We ran HSE06 on rhombohedral BS and found that its calculated min. direct gap is 4.306 eV.
We ran rVV10 on monoclinic C<sub>7</sub>H<sub>8</sub>Se in P2<sub>1</sub> (at 0.5 GPa) (remark: without LO-TO splitting) and found that its maximum zone-center phonon frequency (no LO-TO splitting) is 3127 cm-1.
We ran PET-OMAD-S (machine-learned potential) on orthorhombic Mg<sub>2</sub>Be<sub>3</sub>S<sub>4</sub>Se in Imm2 and found that its heat of formation is -1.11 eV atom⁻¹.
When monoclinic cesium iridium sulfide Cs<sub>4</sub>IrS<sub>4</sub> in C2/m is calculated with LDA (remark: not the ground state; doubtful: the run may have ended in a false, metastable or unconverged electronic or spin state), the largest single-site spin moment (m<sub>max</sub>) is 0.005 Bohr magnetons.
We ran r²SCAN on Li2SnGeS4 in Cm (-1.5% biaxial strain in the (100) plane, other dimensions held) and found that its elastic strain energy is 3.457 meV/atom and its average in-plane stress (tensile positive) is -1.621 GPa.
When tetragonal intermetallic MgAu<sub>5</sub>Ag<sub>2</sub> in I4/mmm (+1.5% biaxial strain in the (100) plane) is calculated with LAK, the mean density of states in a window of roughly ±0.2 eV centred on E<sub>F</sub> is 0.263 states/eV per atom.
We ran GGA-PBEsol on SrMgPd2Si2 in P-3m1 and found that its volume is 19.0 Å^3/atom.
When Mg2ZnBN3 in P63/mmc (-0.75% biaxial strain in the (0001) plane) is calculated with DD-PBE0, the calculated VBM–CBM gap is 2.46 eV.
We ran r²SCAN on trigonal titanium copper silver fluoride TiCuAgF<sub>8</sub> in P3m1 (at 16 GPa) and found that its volume strain ε<sub>V</sub> is -11.83 %.
When tetragonal erbium iridium silicide ErIrSi<sub>3</sub> in I4mm (+0.8% uniaxial strain along [001]) is calculated with PBEsol+SOC, the net spin moment is 0.48 μB/atom.
When monoclinic cesium potassium silver arsenide Cs<sub>3</sub>KAg<sub>2</sub>As<sub>2</sub> in Pm is calculated with GGA-PBEsol (remark: doubtful), the static relative permittivity is 12.9.
We ran GGA-PBEsol on trigonal ordered Rb<sub>0.5</sub>Cs<sub>2.5</sub>As in P3m1 and found that its volume is 45.8 Å^3/atom.
In experiments on In0.5Ga0.5P (alloy, F-43m), the electron mass is 0.092 m_e (film, optically detected cyclotron resonance). We ran GLLB-SC on trigonal ordered In<sub>0.5</sub>Ga<sub>0.5</sub>P in P3m1 (-1.5% biaxial strain in the (0001) plane) and found that its electron band mass is 0.12 m₀.
We ran TM on ZrNbCN in Pmma (-0.5% biaxial strain in the (001) plane) and found that its 589 nm reflectivity is 39.05 %, its n(589 nm) is 2.401, its extinction coefficient at 589 nm is 2.047, its n(193 nm) is 2.255 and its extinction coefficient at 193 nm is 2.317.
We ran SevenNet-0 (machine-learned potential) on tetragonal intermetallic SrCaCo<sub>8</sub>Sn<sub>4</sub> in I422 and found that its volume is 17.0 Å^3/atom.
When tetragonal gold lead germanide Au<sub>5</sub>PbGe in P4/mmm is calculated with HSEsol, the calculated VBM–CBM gap is 0.00 eV.
We ran r²SCAN on monoclinic Ga<sub>2</sub>Al<sub>4</sub>N<sub>3</sub>As<sub>3</sub> in Cm (+1% uniaxial strain along [010]) and found that its a-axis length is 18.57 Å, its b-axis length is 3.569 Å, its c-axis lattice parameter is 6.142 Å, its density is 4.429 g/cm^3, its mean NN distance is 2.063 Å and its minimum first-shell distance around As is 2.306 Å.
We ran SevenNet-l3i5 (machine-learned potential) on rhombohedral HgGaSbSe in R3m and found that its C44 is 14.04 GPa, its Poisson's ratio ν<sub>H</sub> in the Hill approximation is 0.303, its longitudinal wave velocity of the polycrystalline aggregate is 2.898 km s⁻¹, its polycrystalline transverse sound velocity is 1.540 km s⁻¹ and its Debye temperature from elastic constants is 164.4 K.
When BaPbCo2O6 in P-6m2 (spins ferromagnetic) is calculated with GGA-PBEsol, the net spin moment is 0.20 μB/atom.
When tetragonal strontium calcium hafnium oxide SrCaHf<sub>2</sub>O<sub>6</sub> in P4/mmm (on the lattice of SrPbHf2O6) is calculated with rev-vdW-DF2, the electron band mass is 0.50 m₀.
We ran GGA-PBEsol on tetragonal intermetallic NiAg<sub>6</sub>Al in P4/mmm and found that its C33 is 156.0 GPa, its C44 is 57.11 GPa and its Poisson's ratio ν<sub>H</sub> in the Hill approximation is 0.372.
We ran r²SCAN on TiV5 in Cmmm and found that its softest optical mode frequency at q = 0 (negative if unstable) is 95.46 cm-1.
When orthorhombic CrAsSe in Pca2<sub>1</sub> (spins up-down-up-down) is calculated with GGA-PBEsol, the largest single-site spin moment (m<sub>max</sub>) is 2.796 Bohr magnetons and the relative energy (ferromagnetic start = 0) is 132.2 meV per Cr atom.
When GaAl6NAs6 in Cm is calculated with r²SCAN, the a-axis length is 16.72 Å, the b-axis length is 3.891 Å, the c-axis lattice parameter is 9.500 Å, the density is 4.013 g/cm^3, the mean NN distance is 2.299 Å and the β (conventional cell) is 111.4 deg.
When C4H6O2Se2 in P-1 is calculated with r2SCAN+D3(BJ), the volume is 11.4 Å^3/atom.
When rhombohedral scandium thallium fluoride ScTlF<sub>6</sub> in R-3 is calculated with HSE06, the calculated VBM–CBM gap is 6.11 eV.
When PtCo3Pd in Imm2 (on the lattice of FeCo3Pd) is calculated with GGA-PBEsol, the mean NN distance is 2.469 Å and the average distance from the Pt site to its 12 nearest neighbors is 2.551 Å.
Experimentally, unstrained Fe2O3 (R-3c) has a volume of 10.06 Å³/atom (diffraction). We ran GGA-PBEsol on post-perovskite Fe<sub>2</sub>O<sub>3</sub> (+1.2% biaxial strain in the (010) plane) (remark: doubtful) and found that its volume is 8.7 Å^3/atom.
When orthorhombic intermetallic RuIrNi<sub>2</sub>Al<sub>4</sub> in Pmm2 is calculated with TPSS, the mean density of states in a window of roughly ±0.2 eV centred on E<sub>F</sub> is 0.433 states/eV per atom.
We ran r²SCAN on orthorhombic intermetallic NbRuAl in Amm2 and found that its mean density of states in a window of roughly ±0.4 eV centred on E<sub>F</sub> is 0.842 states/eV per atom.
We ran GGA-PBEsol on Ti4ZnSiC2 in P-6m2 and found that its heat of formation is -0.75 eV atom⁻¹.
When trigonal InGa<sub>7</sub>Se<sub>5</sub>S<sub>3</sub> in P3m1 (at 1.5 GPa) is calculated with r2SCAN+D3(BJ), the hole effective mass (harmonic mean over directions) is 0.342 m₀.